DFT results

* hexagonal Ni3InGa2 [P6/mmm, #191]: r²SCAN 300 K resistivity of 8-nm-wide square nanowires calculated with the r²SCAN functional 7.7 uOhm cm
* monoclinic Gd2CoIrB4 (101) [P21/m, #11]: r²SCAN+rVV10 work function 2.40 eV
* orthorhombic SiTe2 [Pna21, #33]: r²SCAN mean atomic volume 34.2 Å³/atom
* trigonal CaTa3ON5 [P31, #144]: HSE06 mean atomic volume 12.1 Å³/atom
* rhombohedral SnS2 [R-3m, #166]: r²SCAN+rVV10 theoretical electronic band gap 1.68 eV [measured: SnS2 (P-3m1): band gap 2.21 eV (single crystal, grown by chemical vapor transport)]
* rhombohedral ScMg9N2 [R3m, #160]: PBEsol minimum eigenvalue of the electron-phonon resistivity tensor ρe-ph at 300 K 6.94 uOhm cm, electrical resistivity anisotropy ratio (max/min) 13.39, ρph(77 K) from Ziman's resistivity formula 1.27 uOhm cm, phonon-limited TCR at 300 K 0.383 % per K, τ_Drude(300 K) 20.7 fs, plasma frequency (PBEsol) 4.85 eV
* tetragonal Sr2RhVO6 [I4/m, #87]: r²SCAN+U mean atomic volume 11.6 Å³/atom
* As2TeS2 [Pnn2]: r²SCAN calculated density 4.01 g cm⁻³, decomposition energy ΔEd (compound minus competing phases) 25 meV/atom, cohesive energy 2.89 eV atom⁻¹
* orthorhombic CaO [Cmmm, #65]: HSE06 mean atomic volume 15.3 Å³/atom [measured: CaO (Fm-3m): volume 13.92 Å³/atom (300 K, diffraction)]
* cubic DyLu3Hg4 [Im-3m, #229], gap: HSE06: Meep, on PBEsol mask ΔBF between two pitches 10.1 nm, dense-line contrast of the mask 93.6 %
* cubic TlBiTe2 [Fd-3m, #227]: r²SCAN+rVV10 (remark: without LO-TO splitting) top zone-centre optical mode 109 cm^-1
* monoclinic SrAlNbO5 [C2/c, #15]: r²SCAN bulk modulus B0 125 GPa
* chernovite (YAsO4), temperature: 300: Boltzmann equation in r²SCAN BTE-calculated mean phonon thermal conductivity κph at 300 K using the r²SCAN functional 13.45 W/(m·K), smallest eigenvalue of the κL tensor at 300 K (r2SCAN-BTE) 11.16 W/(m·K), lattice thermal conductivity anisotropy ratio κ_max/κ_min at 300 K (BTE, r2SCAN) 1.62, mean fractional phonon linewidth at T = 300 K from r²SCAN Boltzmann transport calculations 1.20 %, relative coherence contribution to the lattice thermal conductivity at 300 K (BTE, r2SCAN) 3.24 %
* orthorhombic Ca3Pd3Al [Cmcm, #63]: r²SCAN bulk modulus B0 61 GPa
* BaCu6O4 [Pbcn]: r²SCAN+U mean atomic volume 15.4 Å³/atom
* hexagonal IrCuSb [P63/mmc, #194]: r²SCAN+rVV10 formation energy per atom 0.30 eV atom⁻¹
* orthorhombic Ba2SiO4, temperature: 300: Boltzmann equation in PET-MAD, on a structure that the potential relaxed and DFT didn't off-diagonal share of the lattice thermal conductivity at 300 K in an MLIP-based BTE calculation 38.62 %, four-phonon scattering fraction for heat-carrying phonons at 300 K (BTE, MLIP) 21.3 %, phonon mean free path at which the normalized cumulative κL reaches 0.5 (BTE with an MLFF, T = 300 K) 1.6 nm, κ_lat (a axis, 300 K, MLIP-BTE) 1.09 W/(m·K), lattice contribution to the thermal conductivity along b at 300 K (Boltzmann transport, ML interatomic potential) 0.98 W/(m·K), lattice thermal conductivity κL in the c direction at 300 K from the phonon BTE with a machine learning interatomic potential 0.63 W/(m·K)
* half-Heusler MgAuSn [F-43m, #216]: r²SCAN formation energy per atom -0.47 eV atom⁻¹
* tetragonal CaCoGa2Al4 [P4/mmm, #123]: r²SCAN bulk resistivity at room temperature 14.2 uOhm cm
* hexagonal MgPo [P63mc, #186]: r²SCAN's bands fitted to HSE06's (with spin-orbit coupling) Eg used (HSE06+SOC) 1.09 eV
* trigonal Li2MgHf6Zr3N12 [P-3m1, #164]: r²SCAN bulk modulus B0 250 GPa
* tetragonal CdBe4Se5 [I-4m2, #119]: r²SCAN+rVV10 theoretical electronic band gap 2.82 eV
* tetragonal ordered AgGa0.5Al0.5Se2 [I-4, #82]: r²SCAN bulk modulus B0 58 GPa
* NaCuSi [Pnma]: r²SCAN formation energy per atom -0.01 eV atom⁻¹